First-principles data

With PET-MAD-S 1.6 (machine-learned potential), we obtain for LiAgF2 (R-3m, no. 166) a formation energy of -2.15 eV per atom.
With PBE, we obtain for the (100) face of NiFe (C2/m, no. 12) (film 12.3 angstroms in thickness) a work function of 4.89 eV.
With PBE, we obtain for Si4Ge3C (P-43m, no. 215) a density of states within about 0.4 eV of the Fermi level of 0.076 states/eV per atom.
With HSE06, we obtain for the (010) face of Mg2SnS3 (Immm, no. 71) (film 8.2 angstroms in thickness) a computed smallest direct gap of 1.807 eV.
Calculations on Al5AsSbP3 (Pm) with PBEsol yield a density of 3.129 g/cm³, a mean distance to the nearest neighbour of 2.407 Å, a lattice constant a of 6.911 Å, a lattice constant b of 4.002 Å, a lattice constant c of 16.45 Å and a β of the conventional cell of 98.00 °.
Calculations on the (100) face of rutile RuO2 (film 4.5 angstroms in thickness) with PBE yield a work function of 5.50 eV. When RuO2 (P42/mnm) is measured, the work function is 5 eV.
Calculations on CsCl-type SrCd with r²SCAN yield a formation energy of -0.35 eV per atom.
With PBE+D3(BJ), we obtain for the (001) face of SnGeSi (C2/m, no. 12) (H-terminated 16.0 Å slab) an electron affinity of 3.97 eV.
With PBEsol, we obtain for Fe2CoNi (Pmmm) a magnetic moment of 1.76 μB per atom.
With rev-vdW-DF2, we obtain for PbSiCSn (Pmm2, no. 25) a lattice constant a of 3.126 Å, a lattice constant b of 3.419 Å, a lattice constant c of 8.504 Å, a density of 6.686 g/cm³, a mean distance to the nearest neighbour of 2.217 Å and a mean spacing of the layers of 8.504 Å.
With PBEsol+D3(BJ), we obtain for Ga2AlBAs4 (Pm, no. 6) a volume of 19.7 Å³ per atom.
With optB88-vdW, we obtain for a neutral vacancy on the La sublattice (VLa) in LaSbTe (P4/nmm, no. 129) (24 atoms per supercell, pure elements as reference) a formation energy of 5.94 eV.
With Stillinger-Weber (force field), we obtain for the (11-20) surface of CdHgSTe (R3m) (8.9 Å film) a surface energy of 0.55 J/m².
Calculations on MgZnSi2O6 (R3, no. 146) with PBE yield a density of 4.364 g/cm³, a mean distance to the nearest neighbour of 1.832 Å, a lattice constant a of 4.792 Å, a lattice constant c of 13.88 Å and a mean distance from Si to its 6 nearest neighbours of 1.812 Å.
With PBE0@PBE, we obtain for an atomically thin sheet of beta-PbO (Pbcm, no. 57) (3-layer slab) a computed smallest direct gap of 4.208 eV. In the lab, bulk PbO (P4/nmm) shows a smallest direct gap of 2.84 eV (300 K, optical absorption).
Calculations on beta-PtI2 with optB88-vdW yield a volume of 33.4 Å³ per atom.
With GFN1-xTB (tight binding), we obtain for CuAu-ordered Ga2AsP (P-4m2) a volume of 23.2 Å³ per atom.
With PBE+D3(BJ), we obtain for a (11-20) film of AlBN2 (about 9 Å thick ({110} on the underlying cubic axes), with As for the outermost N) an electron affinity of 3.55 eV.
With PET-OMat-S (machine-learned potential), we obtain for a neutral vacancy on the Si sublattice (VSi) (site 5 of 5) in Si5GeN8 (Pm, no. 6) (28 atoms per supercell, pure elements as reference) a formation energy of 11.11 eV.
With PET-MAD-S 1.6 (machine-learned potential), we obtain for the (010) face of InGaPAs (Cm, no. 8) (film 10.2 angstroms in thickness) a surface energy of 0.66 J/m².
With PBEsol, we obtain for TiMoPd2Si4 (P4/mmm, no. 123) a lattice constant a of 4.127 Å and a lattice constant c of 6.481 Å.
Calculations on neutral interstitial Ga (Ga_{i}) in In2GaAlO6 (P-6m2, no. 187) (30 atoms per supercell, pure elements as reference) with PBEsol+D3(BJ) (remark: doubtful: it includes the strain energy of another functional's geometry) yield a formation energy of 3.57 eV.
Calculations on a substitutional As impurity at the Si site (AsSi) (next to 1 C) in CSi3 (P3m1, no. 156) (1/27 substitution) with LDA (remark: doubtful: it includes the strain energy of another functional's geometry) yield a substitution energy of 0.94 eV.
With PBEsol, we obtain for a neutral Ge vacancy in SiGe (Pmma) (32-atom cell) a mean outward shift of the defect site's first shell of neighbours of -0.355 Å and a largest shift of a host atom of 0.475 Å.
With PBEsol, we obtain for the (11-20) face of GeC5 (P3m1, no. 156) (film 8.3 angstroms in thickness) an electron affinity of 4.44 eV.
With r²SCAN+D3(BJ), we obtain for WMoS4 (P-6m2, no. 187) a shear modulus (Hill average) of 43.00 GPa, a Young's modulus (Hill average) of 104.5 GPa, an elastic constant C11 of 245.9 GPa, an elastic constant C12 of 60.09 GPa, an elastic constant C13 of 10.11 GPa and an elastic constant C33 of 54.08 GPa.
Calculations on a film, in (100) orientation, of SnSb (about 9 Å thick, with aluminum in place of the outermost tin) with LDA yield a density of states within about 0.2 eV of the Fermi level of 0.572 states/eV per atom.
With optB86b-vdW, we obtain for TiSiN2O (Cc, no. 9) a hole mass (harmonic mean over directions) of 2.125 m_e.
Calculations on the (010) surface of SnGeO4 (Cmmm) (10.0 Å film) with HSE06 yield an ionization energy of 8.31 eV.
Calculations on MgCd3O4 (Pm-3m) with PBE (remark: doubtful: it includes the strain energy of another functional's geometry) yield an energy of mixing from MgO and CdO in the Fm-3m structure of 86.25 meV/atom.
Calculations on a neutral N vacancy in Zr3CN2 (P-3m1) (24-atom cell, from the pure elements) with PBEsol yield a formation energy of 3.50 eV.
With r²SCAN+D3(BJ), we obtain for a substitutional P impurity at the Se site (PSe) (site 4 of 4) in InGa3Se4 (P3m1, no. 156) (1/16 substitution) a lattice constant a of 3.827 Å, a lattice constant c of 15.83 Å, a mean distance from the doped site to its 3 nearest neighbours of 2.331 Å and a change in volume per atom of -2.120 %.